Q: What does PBEsol-1/2 give for iridarsenite (IrAs2) [No. 14] (r2SCAN-optimized structure)?
A: The theoretical band gap is 1.02 eV.
When IrAs2 (P21/c) is measured, the optical gap is 1.0 eV (298 K, approximate).

Task: estimate the an optimally tuned hybrid with spin-orbit coupling result for β-NaFeO2-type LiGaS2 (r2SCAN-optimized structure).
Answer: theoretical band gap 5.07 eV
Experimentally, LiGaS2 (Pna21) has a band gap of 3.93 eV (300 K, optical absorption).

Q: What does rVV10 give for PbF2 [No. 225]?
A: The theoretical band gap is 4.27 eV.
As measured, PbF2 (Fm-3m) has a band gap of 5.84 eV (298 K, reflectance).

Task: estimate the B3LYP result for KAsSe2 [No. 9].
Answer: theoretical band gap 2.72 eV

Q: What does r2SCAN-L give for chalcopyrite CuGaSe2 [I-42d]?
A: The theoretical band gap is 0.32 eV.
Measurements on it find a band gap of 1.69 eV (single crystal).

Task: estimate the HSE06 hybrid DFT result for KY(TeO3)2 [No. 62] (r2SCAN-optimized structure).
Answer: theoretical band gap 4.24 eV

Q: What does HSE06, corrected for spin-orbit coupling give for Ba2ZnWO6 [No. 225]?
A: The theoretical band gap is 4.55 eV.

Q: What does PBE+D3 give for cubic GaV4Se8?
A: The theoretical band gap is 0.00 eV.
In experiments on it, the band gap is 0.17 eV (cubic lacunar spinel, single crystal, 300 K, infrared reflectivity).